spinel CdAl₂O₄ by r²SCAN => energy of formation -2.69 eV per atom [observed: formation enthalpy = -1917 kJ/mol (298 K, Kubaschewski's thermochemical tables)]
NiTcCl₆ (space group R3̄) by r2SCAN+rVV10 => net moment 0.12 μB per atom